We ran PET-OMat-S (machine-learned potential) on In8NAs4Sb3 in P3m1 and found that its min. optical phonon freq. at Γ (imag. as negative) is 19.24 1/cm.
When Ca3CoNb2O9 in P1 is calculated with PBE+U, the volume is 13 Å³/atom.
When alpha′-FeCo is calculated with DFT (r2SCAN), the formation enthalpy is -0.2 eV/atom.
We ran PBE0@PBE on NaLaZr2O6 (sodium lanthanum zirconium oxide) in Fm-3m and found that its theoretical minimum direct band gap is 5.421 eV.
We ran MACE-MPA-0 (machine-learned potential) on MnFe4Co3 in Cmm2 (-0.75% biaxial strain in the (001) plane) and found that its strain energy Es is 1.360 meV atom⁻¹ and its ⟨σ∥⟩ (tension positive) is -2.547 GPa.
When Li2MnCoAs2 (lithium manganese cobalt arsenide) in P-4m2 (ε_[100] = -1.6%, uniaxial) is calculated with DFT (PBE) (remark: doubtful), the volume is 15 Å³/atom.
When BaPt5 intermetallic in P6/mmm (+1.5% biaxial strain in (0001), no Poisson relaxation) is calculated with SCAN, the DOS within ~0.2 eV of EF is 0.538 states/eV per atom.
We ran DFT (r2SCAN) on YSc2InN4 in P2/m and found that its volume is 13 Å³/atom.
When SnSi2O6 in C2 (ε_[100] = -3%, uniaxial) is calculated with rSCAN, the theoretical band-gap energy is 4.0 eV.
We ran GW (G0W0@PBE) on rock-salt RbBr in Fm-3m and found that its theoretical band-gap energy is 6.7 eV. Experimentally, it has an optical gap of 6.6 eV (lowest absorption peak).
We ran DFT (PBEsol) on GeSiO4 in Cmmm (+1% biaxial strain in the (001) plane) and found that its static relative permittivity is 13.
When rock-salt YSe in Fm-3m is calculated with LAK, the formation enthalpy is -1.8 eV/atom.
We ran DFT (PBEsol) on Si5Ge2Sn3 in R3m (at 3 GPa) and found that its volume is 23 Å³/atom.
We ran vdW-DF2 on Li2ScTa in Pmm2 and found that its volume is 20 Å³/atom.
When La3Sn in Pm-3m is calculated with DFT (PBEsol) (remark: without LO-TO splitting), the highest Γ-point phonon frequency is 127 1/cm.
We ran DFT (PBE) on KMoO4 (potassium molybdenum oxide) in I41/a and found that its ρ is 3.204 g/cm³, its nearest-neighbor distance averaged over all atoms is 1.953 Å, its lattice constant a is 5.804 Å, its c lattice constant is 12.25 Å and its avg. NN distance at the Mo site (4 neighbors) is 1.784 Å.
We ran PET-OMat-S (machine-learned potential) on MoN (molybdenum nitride) in P63/mmc ((10-10) biaxial strain, ε = -1.6%) and found that its strain energy Es is 11.48 meV atom⁻¹ and its ⟨σ∥⟩ (tension positive) is -11.67 GPa.
When CdZnTe2 (cadmium zinc telluride) in R3m is calculated with DFT (PBE), the volume is 33 Å³/atom.
We ran DFT (PBEsol) on Cu2CdSnO4 in P-3m1 (+3.6% shear strain between [1-100] and [11-20]) (remark: doubtful) and found that its total magnetic moment per atom is 0.1 μ_B/atom.
When antifluorite Be2C (ε_[110] = +3%, uniaxial) is calculated with DFT (PBEsol), the strain energy Es is 8.634 meV atom⁻¹ and the uniaxial stress (tension positive) is 13.41 GPa.
When BiSbSe4 in P-6m2 is calculated with DFT-LDA (remark: doubtful: it includes the strain energy of another functional's geometry), the formation enthalpy is 0.0 eV/atom.
When cubic δ-Bi2O3 is calculated with DFT-LDA, the volume is 16 Å³/atom. Measurements on it find a volume of 16.19 Å³/atom (diffraction).
We ran DFT-LDA on InBN2 in R3m (remark: doubtful) and found that its relative permittivity εr (electronic contribution, averaged over directions) is 7.720 and its static refractive index n(0) averaged over directions is 2.778.
We ran DFT-LDA on Pb3SiS8 in R-3m ((0001) biaxial strain, ε = -0.8%) and found that its DOS within ~0.4 eV of EF is 0.334 states/eV per atom, its strain energy Es is 0.599 meV atom⁻¹ and its ⟨σ∥⟩ (tension positive) is -0.469 GPa.